DFT results

compound & symmetry & system & method & mean atomic volume [Å³/atom] & measured \\
\hline
lead oxalate & C2/c, No. 15 & -0.8% biaxial strain in the (010) plane & r2SCAN+rVV10 & 12.8 & - \\
InGa$_5$AsSb$_5$ & P3m1, No. 156 & - & r2SCAN & 28.8 & - \\
Cu$_4$CdSn & C2/m, No. 12 & - & PET-MAD-S 1.6 (machine-learned potential) & 14.7 & - \\
K2NiF4-type strontium orthostannate & I4/mmm, No. 139 & -1% uniaxial strain along [110] & rigid-ion Morse (force field) & 15.0 & - \\
B$_2$AsSb & R3m, No. 160 & - & r2SCAN & 15.9 & - \\
UCo$_2$Ge$_2$ & I4/mmm, No. 139 & +2.4% biaxial strain in the (001) plane & PBEsol & 15.4 & unstrained UCo2Ge2 (I4/mmm): volume = 15.81 Å³/atom (diffraction) \\
Cd$_2$ZnS$_2$Se & P3m1, No. 156 & at 3 GPa & PET-MAD-S 1.6 (machine-learned potential) & 23.3 & - \\
W$_2$TiMoS$_8$ & P3m1, No. 156 & -0.8% biaxial strain in the (0001) plane & r2SCAN+rVV10 & 18.1 & - \\
Ca$_2$ZrO$_2$Se$_2$ & I4/mmm, No. 139 & - & mBEEF & 19.5 & - \\
Pd$_7$Ni$_2$Sn$_2$Sb & P$\bar{3}$m1, No. 164 & - & r2SCAN & 15.5 & - \\
Cs2PdF3Br & Amm2 & -0.75% biaxial strain in the (001) plane & PBEsol & 25.4 & - \\
Ga5Al3N5As3 & Pm & - & PBEsol & 15.1 & - \\
Zr$_3$S$_2$Se$_2$Te$_2$ & P3m1, No. 156 & P3m1 order with 33% unlike pairs & rev-vdW-DF2 & 25.8 & - \\
Mo2CoGe & F-43m & - & SevenNet-0 (machine-learned potential) & 14.5 & - \\
Co3CuInSn & P3m1 & - & r2SCAN & 13.4 & - \\
PbMn2Cl6 & P-31m & -1% uniaxial strain along [0001] & r2SCAN & 25.5 & - \\